Simulation summary

| compound | space group | case | measured | functional | cell volume per atom [Å³ per atom] |
|---|---|---|---|---|---|
| zirconium(III) chloride | P63/mcm | -2.4% (10-10) biaxial strain | unstrained ZrCl3 (C2/m): volume = 40.84 Å³/atom (diffraction) | LDA | 23.0 |
| K2TaVO6 | Amm2 | - | - | PBEsol | 12.3 |
| CoRhO3 | Cmcm | - | - | PBE+U | 11.0 |
| Bi7As3 | Cm | - | - | LDA | 29.8 |
| InAlP2 | P-6m2 | - | - | PBEsol | 22.1 |
| In3As2Sb | P3m1 | - | - | PBEsol | 30.4 |
| ZnGePSb | I212121 | - | - | PBEsol | 23.6 |
| Si2GeSn | P-4m2 | -1.6% uniaxial strain parallel to [110] | - | GFN1-xTB (tight binding) | 24.8 |
| B2 WMo | Pm-3m | - | - | PBEsol | 15.5 |
| Mg2Si | Fm-3m | - | volume = 21.22 Å³/atom (diffraction) | PBEsol | 21.1 |
| Au2CuSn | Pmm2 | - | - | PBEsol | 17.2 |
| HfZr2N3 | I4/mmm | +1.6% uniaxial strain along [001] | - | PBEsol | 11.8 |
| Al8P7As | Pmm2 | +1% uniaxial strain parallel to [010] | - | MACE-MPA-0 (machine-learned potential) | 21.1 |
| In5B2Sb7 | R3m | - | - | PBE | 31.2 |
| InAlNSb | Pmm2 | - | - | PBE | 21.2 |
| InLiO | C2/m | - | - | PBE | 16.9 |